Computed values

Sc-Au compound ScAu₄ (No. 87); phonons alone in PBEsol, at 300 K; electron MFP at 300 K: 19.0 nm
La-Cu-Hg-Cd compound La₂Cu₃Hg₆Cd₈ (No. 166); r2SCAN meta-GGA; calculated density: 10.61 g cm⁻³; cohesive energy: 1.81 eV atom⁻¹; density of states at the Fermi energy: 0.403 per eV per atom
GaTeI (No. 58); r2SCAN+D4; atomic volume: 35.5 Å³/atom
Hf₅CN₄ (No. 166); r2SCAN meta-GGA; calculated density: 13.54 g cm⁻³; energy above the lowest-energy combination of other phases: 27 meV atom⁻¹; cohesive energy: 7.61 eV atom⁻¹; density of states at the Fermi energy: 0.27 per eV per atom
Na-Mn-Bi compound NaMnBi (No. 129), transition: Néel; r2SCAN+rVV10 fit to orders; T_N^MF (total-energy mapping): 969 K; paramagnetic Curie temperature θ_p by total-energy mapping of magnetic orders: -1405 K; magnon bandwidth from energy mapping: 111 meV; spin-wave speed c from a spin model fitted to the energies of magnetic orderings: 25.1 km/s
matlockite lead chlorofluoride; HSE06 hybrid DFT; theoretical lowest direct bandgap: 4.63 eV [observed: optical gap 4.59 eV (single crystal, transmission edge)]
beryllium tungsten nitride (Be₃WN₄) (No. 121); r2SCAN meta-GGA; calculated density: 6.21 g cm⁻³; energy above the lowest-energy combination of other phases: 16 meV atom⁻¹; cohesive energy: 5.77 eV atom⁻¹
Cs₂GeBrCl₃ (No. 8); r2SCAN+rVV10; calculated density: 3.55 g cm⁻³; energy above the lowest-energy combination of other phases: 9 meV atom⁻¹; cohesive energy: 3.30 eV atom⁻¹